Computed values

At the DFT-HSE06 level, Ag2HfZr(110) surface (No. 99) (7.3 Å thick layer) shows a calculated band gap of 0.00 eV.

At the HISS level, CoFeNi2(10-10) surface (No. 164) (8.5 Å thick layer) shows a calculated band gap of 0.00 eV.

According to BEEF-vdW, the (11-20) surface of BaCa2Zn2Ga2 (R-3m) (11.4 Å film) has a calculated band gap of 0.00 eV.

At the HSEsol level, Al2Se4Te (No. 87) shows a calculated band gap of 2.22 eV.

According to DFT-HSE06, TiCoSi (P-62m) has a calculated band gap of 0.00 eV.

According to HSE06+D3, Bi4S2Sb2Se4Te3 (No. 2) has a calculated band gap of 1.28 eV.

At the DFT-HSE06 level, C3Ta3W(11-20) surface (No. 160) (6.1 Å thick layer) shows a calculated band gap of 0.00 eV.

According to rMGGAC, Ag2LiPSe4 (No. 121) has a calculated band gap of 1.79 eV.

At the HSE06+D3(BJ) level, V2Mo2S4Te3Se (Pm) shows a calculated band gap of 0.00 eV.

According to HISS+SOC, AgS2Ta(10-10) surface (No. 194) (14.2 Å thick layer) has a calculated band gap of 0.00 eV.

According to vdW-DF3-opt1, SnV7 (No. 139) has a calculated band gap of 0.00 eV.

At the DFT (LDA) level, Pb2S3Se3Sn4 (No. 10) shows a calculated band gap of 0.00 eV.

At the DFT-HSE06 level, AgCuMg(100) surface (No. 129) (7.6 Å thick layer) shows a calculated band gap of 0.00 eV.

According to DFT-HSE06, CuNaTe3Zr(100) surface (No. 62) (7.4 Å thick layer) has a calculated band gap of 0.54 eV.

According to DFT-HSE06, a sheet of MnGeSe4 (P2/m) (2 layers) has a calculated band gap of 0.00 eV.

According to HSE06+D3(BJ), Bi8S5SeTe6 (No. 6) has a calculated band gap of 0.60 eV.

At the DFT-HSE06 level, Ge4Ni3RuSr2 (No. 21) shows a calculated band gap of 0.00 eV.

According to DFT-HSE06, InSb3Se6(010) surface (No. 11) (6.1 Å thick layer) (remark: doubtful) has a calculated band gap of 0.68 eV.

At the HSEsol level, MgS2SeZn2 (No. 44) shows a calculated band gap of 3.03 eV.

At the DFT-HSE06 level, AgLaO2 (No. 166) shows a calculated band gap of 4.20 eV.

According to HISS, C5TiZr4 (No. 139) has a calculated band gap of 0.00 eV.

According to BLYP, LaRuSn(001) surface (No. 12) (19.9 Å thick layer) has a calculated band gap of 0.00 eV.

According to LDA+U, a (100) film of Rb2NiH4 (about 9 Å thick (on the ordered crystal's own axes), with Cl for the outermost H) has a calculated band gap of 1.33 eV.

According to DFT-HSE06, Cs3O4Pt(100) surface (No. 139) (6.7 Å thick layer) has a calculated band gap of 0.00 eV.

At the DFT-HSE06 level, Ag3B2GaO12Zn6 (No. 23) shows a calculated band gap of 1.91 eV.

At the HISS level, a two-dimensional (2D) nanosheet of MoSSe (No. 160) (4-layer-thick film) shows a calculated band gap of 1.51 eV. As measured, MoSSe (P3m1) has an optical gap of 1.78 eV (film, 1 layer, 0 K, photoluminescence of the neutral exciton).

At the DFT-HSE06 level, AlBIn2Sb4(010) surface (No. 8) (6.4 Å thick layer) (remark: doubtful) shows a calculated band gap of 0.21 eV.

According to DFT-r2SCAN, Br6PbRbTl(11-20) surface (No. 149) (3.8 Å thick layer) has a calculated band gap of 2.33 eV.

At the DFT-PBEsol level, AgSb3 (No. 166) shows a calculated band gap of 0.00 eV.

At the DFT-HSE06 level, the (11-20) surface of Ta2MoCrN4 (P-6m2) (5.7 Å film) shows a calculated band gap of 0.00 eV.

According to vdW-DF-cx+U+SOC, half-Heusler BiLuPd has a calculated band gap of 0.00 eV.

According to DFT-PBEsol, As2Co4Hf(100) surface (No. 136) (7.0 Å thick layer) has a calculated band gap of 0.00 eV.